First-principles data

HISS run on BaZnCd (C2/m) finished: V/N = 29.5 Å3/atom
DFT (r2SCAN) run on Na4Be4As3P (I4mm) finished: V/N = 16.9 Å3/atom
SOGGA run on LaAgZnAl2 (I-4m2) finished: V/N = 20.1 Å3/atom
DFT (PBEsol) run on Fr2Li2Hg2TeSe3 (C2) finished: V/N = 29.5 Å3/atom
DFT (PBEsol) run on Zn2HgSe3 (I2_12_12_1) finished: V/N = 21.8 Å3/atom
PET-OMAD-S (machine-learned potential) run on SnSi7 (Pmm2) finished: V/N = 21.5 Å3/atom
AM05 run on FeAl (Pm-3m) finished: V/N = 11.5 Å3/atom [measured: volume = 12.32 Å³/atom (diffraction)]
optB88-vdW run on WPt5 (P-62m), +1% uniaxial strain along [1-100] finished: V/N = 15.8 Å3/atom
r²SCAN+SOC run on LaY2NC2 (P-3m1) finished: V/N = 17.1 Å3/atom
DFT (PBEsol) run on zinc-blende ZnO finished: V/N = 11.8 Å3/atom [measured: ZnO (P63mc): volume = 11.90 Å³/atom (293 K, diffraction)]
DFT (PBEsol) run on La4Al3PtGe4 (C2) finished: V/N = 22.9 Å3/atom
DFT (r2SCAN) run on ScHf4N4 (I4/m) finished: V/N = 12.9 Å3/atom
GFN1-xTB (tight binding) run on In2GaAlN4 (Pm) finished: V/N = 14.9 Å3/atom
DFT (r2SCAN) run on MgNi2Al (Fm-3m) finished: V/N = 12.5 Å3/atom
MACE-MPA-0 (machine-learned potential) run on RbKAuAs (Amm2) finished: V/N = 32.3 Å3/atom
DFT (r2SCAN) run on In2AlBAs4 (Amm2) finished: V/N = 23.0 Å3/atom
DFT (r2SCAN) run on K2NaH2F (Cm) finished: V/N = 18.4 Å3/atom
MS1 run on SrPbTe2 (R-3m) finished: V/N = 36.6 Å3/atom
DFT (r2SCAN) run on TiVW (P3m1) finished: V/N = 15.2 Å3/atom
DFT (LDA) run on Mg2Pt4Ag2B (I4/mmm) finished: V/N = 14.7 Å3/atom
DFT (r2SCAN) run on K2PdSe2 (Immm) finished: V/N = 27.1 Å3/atom
DFT (r2SCAN) run on FeAu (P4/nmm) finished: V/N = 14.9 Å3/atom
SevenNet-0 (machine-learned potential) run on FeCr2S4 (C2/m), -2.4% biaxial strain in the (001) plane finished: V/N = 13.4 Å3/atom [measured: unstrained FeCr2S4 (Fd-3m): volume = 17.85 Å³/atom (diffraction)]
PET-MAD-S 1.6 (machine-learned potential) run on BeZn3Se2Te2 (Pmm2), at 3 GPa finished: V/N = 22.9 Å3/atom